- ordered Hf0.5Zr0.5O2 (P-4m2): vdW-DF-C09 electron effective mass 0.82 m_e
- PbSnP2 (R3m): PBE+D3(BJ) electron effective mass 0.39 m_e
- Ba2MgCl6 (P-3m1): PBE electron effective mass 0.51 m_e
- Li2ClF (P4/mmm): PBEsol electron effective mass 0.54 m_e
- ordered Sn0.625Ge0.375O (Cm): vdW-DF-C09 electron effective mass 0.30 m_e
- Pb4GeSe3Te2 (Cm), with the lattice vectors of Pb4SnSe3Te2: r2SCAN electron effective mass 0.24 m_e
- ordered ZnS0.5Se0.5 (P-4m2), (110) biaxial strain, ε∥ = +1.5%, ε⊥ = 0: GLLB-SC electron effective mass 0.15 m_e
- BiTaF8 (Cmmm): PBE+D3(BJ) (remark: doubtful) electron effective mass 1.17 m_e
- SnWO5 (I4mm): PBEsol electron effective mass 0.99 m_e
- ordered Ge0.5Si0.5O2 (P21/c), under uniaxial strain of +2.25% in the [001] direction, other dimensions fixed: r2SCAN electron effective mass 0.36 m_e
- wurtzite mercuric sulfide: mBJ electron effective mass 0.09 m_e [experimental value: HgS (zinc blende, F-43m): electron mass 0.05 m_e]
- Sc2YLuO6 (Pm): PBE electron effective mass 0.94 m_e
- Al3P2As (P3m1), +2.4% biaxial strain in the (0001) plane, other dimensions held: SCAN electron effective mass 0.33 m_e
- ordered LiTa0.5Nb0.5Se3 (R3): PBE electron effective mass 0.62 m_e
- ZrO2 (P42/nmc): WC electron effective mass 0.78 m_e
- InGa2N3 (I-4m2), +2% uniaxial strain along [001]: r2SCAN electron effective mass 0.11 m_e
- ordered In0.5Ga0.5AlO3 (R3), -3.6% isotropic strain within the (0001) plane: PBE+D3(BJ) electron effective mass 0.33 m_e
- Ga4SeS3 (P3m1): PBE+D3(BJ) electron effective mass 0.18 m_e
- SnSiO4 (Fmmm), on the lattice of GeSiO4: PBEsol electron effective mass 0.72 m_e
- periclase (magnesia), +2% strain applied along the [111] axis: PBEsol electron effective mass 0.34 m_e
- La2YLuO6 (P3m1), under uniaxial strain of +1% in the [0001] direction, other dimensions fixed: PBE electron effective mass 1.09 m_e
- K3SbTe4 (R3c), -1.6% strain applied along the [11-20] axis: PW91 electron effective mass 0.45 m_e
- ordered Mg0.5Zn0.5O (R-3m): PBE electron effective mass 0.27 m_e
- α-Ga2O3 (R-3c), +1% uniaxial strain along [0001]: PBEsol electron effective mass 0.22 m_e [experimental value: Ga2O3 (alpha (corundum, rhombohedral), R-3c): electron mass 0.316 m_e (film, along c, infrared ellipsometry)]
- kutnahorite (CaMnC2O6), with the lattice vectors of CaMgC2O6: r2SCAN electron effective mass 1.48 m_e
- open-framework silicon (Si24): PBE electron effective mass 0.30 m_e [experimental value: Si (phase not stated): electron mass 0.19 m_e (lowest value of the anisotropic mass)]
- ordered Zn0.5Cd0.5S0.5Se0.5 (Pm), -2% strain applied along the [010] axis: GLLB-SC electron effective mass 0.14 m_e
- ordered Sc0.8In0.2N (R-3m), (0001) biaxial strain, ε∥ = +2%, ε⊥ = 0: WC electron effective mass 0.38 m_e
- strontium selenide (Fm-3m), +2.4% [001]/[110] shear strain: LDA (remark: doubtful) electron effective mass 0.36 m_e
- ordered Ga0.75Al0.25Sb (Amm2), at a pressure of 1.5 GPa: PBEsol electron effective mass 0.03 m_e
- ZnBi2SnO6 (R3): LDA electron effective mass 1.09 m_e
- YSc2Al2N5 (Imm2): PBEsol electron effective mass 0.28 m_e